r²SCAN+U+rVV10 gives Cl$_{6}$CoCsY in C2, #5 a computed minimum direct energy gap of 3.63 eV.
HSE06 gives N$_{8}$Pm$_{3}$Sm$_{5}$ in R-3m, #166 (remark: 4f levels left out) a computed minimum direct energy gap of 0.64 eV.
GW (G0W0 from r²SCAN) gives alpha-strontium metatantalate a computed minimum direct energy gap of 5.30 eV, a spectral weight of the quasiparticle peak at the VBM of 0.76, a spectral weight of the quasiparticle peak at the CBM of 0.81, a computed electronic band gap E$_{g}$ with SOC included of 5.27 eV and a computed SOC-corrected minimum direct gap of 5.27 eV. When it is measured, the band gap is 4.4 eV (orthorhombic) and the band gap is 4.4 eV (powder, diffuse-reflection absorption spectroscopy).
HSE06 gives AgGeCl3 in R3c a computed minimum direct energy gap of 4.11 eV and a computed electronic band gap E$_{g}$ with SOC included of 3.97 eV.